At the r2SCAN meta-GGA level, BaSrTi₂O₆ [Fm3̄m, No. 225] ([110] axis strained uniaxially by -1%) shows a calculated E_gap of 2.20 eV. As measured, Ba0.5Sr0.5TiO3 (alloy, Pm-3m) has an optical gap of 3.96 eV (film).

According to GFN1-xTB (tight binding), B20 CoSi (+0.5% biaxial strain parallel to (001)) has a lowest optical-branch frequency at the BZ center (negative for an imaginary mode) of 163.5 1/cm.

At the DFT (PBEsol) level, InGaMgO₄ [R3m, No. 160] (-3% biaxial strain parallel to (0001)) shows a lowest optical-branch frequency at the BZ center (negative for an imaginary mode) of 93.99 1/cm, an ε∞ (isotropic average) of 3.918, a directionally averaged long-wavelength refractive index of 1.979 and a signed birefringence (nε − nω) of -0.035.

At the optB88-vdW level, TiSn₂Se₆ [P3̄m1, No. 164] shows an atomic volume of 26.0 A^3/atom.

At the DFT (PBEsol) level, WC-type MoN [P-6m2] (+1% uniaxial strain along [1-100]) shows an atomic volume of 10.0 A^3/atom. In experiments on unstrained MoN (P63mc), the volume is 10.01 Å³/atom (diffraction).

At the PET-OMAD-S+D3(BJ) (machine-learned potential) level, β-Si3N4 [P63/m] (+2.25% uniaxial strain along [0001]) shows an atomic volume of 10.5 A^3/atom. In experiments on unstrained Si3N4 (P63/m), the volume is 10.42 Å³/atom (diffraction).

At the PBE+D3(BJ) level, In3GaTe2Se2 [P3m1] (+0.5% biaxial strain in the (0001) plane) shows a calculated E_gap of 0.15 eV.

At the PET-OMAD-S (machine-learned potential) level, IrPt2 [Immm] (+3% biaxial strain in the (001) plane) shows an atomic volume of 15.2 A^3/atom.

At the DFT (PBEsol) level, a sheet of In2TeSe (+2% uniaxial strain in its plane, at right angles to a shortest lattice vector) shows a calculated smallest direct gap of 1.064 eV.

According to SevenNet-l3i5 (machine-learned potential), In₂AsP [P4̄m2, No. 115] has an atomic volume of 28.0 A^3/atom.

According to PBE+D3(BJ), CdHgSeTe [P3m1, No. 156] has a bulk modulus B0 of 46 GPa.

According to DFT (PBE), CoAu₂Cu₃ [P2/m, No. 10] (+1% biaxial strain parallel to (001)) has a DOS near EF (about ±0.2 eV) of 0.618 states/eV per atom, a spin polarization near EF of -52.62 %, a largest on-site spin moment of 1.662 Bohr magnetons, an E_strained − E_unstrained of 2.179 meV atom⁻¹ and an average in-plane stress (tensile positive) of 2.562 GPa.

According to SevenNet-l3i5 (machine-learned potential), SnSi₃O₈ [C2, No. 5] has an atomic volume of 16.5 A^3/atom.

According to MACE-MPA-0 (machine-learned potential), Ca₂MgH₄Sb₂O₁₀ [P1̄, No. 2] has an atomic volume of 12.3 A^3/atom.

At the HSE06@PBE level, LaSiGeTaO₈ [I4̄m2, No. 119] (-0.75% biaxial strain parallel to (100)) shows a calculated smallest direct gap of 5.195 eV.

According to MACE-MPA-0 (machine-learned potential), Al₂NAs [Pmn2₁, No. 31] (remark: doubtful: it relaxed to a cell whose proportions differ from the given one's by over 8%) has a lowest optical-branch frequency at the BZ center (negative for an imaginary mode) of 107.7 1/cm.